Calculated properties

* ordered Ti0.5Zr0.5O2 (Cmmm): PBEsol0 calculated bandgap 4.40 eV [lab value: Ti0.5Zr0.5O2 (alloy, Pbcn): band gap 3.65 eV (diffuse reflectance at room temperature)]
* CdBeSSe (P3m1): HSE06@PBE calculated bandgap 2.00 eV
* AgNO3 (R-3c): HSE06@PBE calculated bandgap 3.36 eV
* ordered Sc0.5In0.5N (R-3m): r2SCAN calculated bandgap 1.43 eV
* B3 HfN, under an applied pressure of 5 GPa: LDA calculated bandgap 0.00 eV [lab value: HfN (Fm-3m) at ambient pressure: band gap 0 eV (a metal, no gap)]
* In3AlN4 (Pm), -1.5% uniaxial strain along [010]: HSE06@PBE calculated bandgap 1.19 eV
* LuS2 (P4/nmm): r2SCAN+D4 calculated bandgap 0.00 eV
* BaTiO3 (Amm2), -2.4% uniaxial strain along [100], other dimensions held: PBE calculated bandgap 2.38 eV [lab value: unstrained BaTiO3 (P4mm): band gap 3.1 eV (bulk)]
* ordered Al1.5Ga0.5S3 (R3): LDA calculated bandgap 1.71 eV
* Al4P2AsSb (Pmm2), under uniaxial strain of -1.5% in the [001] direction: PBE0@PBE calculated bandgap 1.86 eV
* Mg3CdZn2O6 (Cm), (001)-plane biaxial strain: +1.2%: HSE06@PBE calculated bandgap 3.15 eV
* wurtzite BeTe, under uniaxial strain of -0.75% in the [11-20] direction: SCAN calculated bandgap 2.40 eV [lab value: unstrained BeTe (zinc blende, F-43m): band gap 2.8 eV (300 K, indirect, optical reflection)]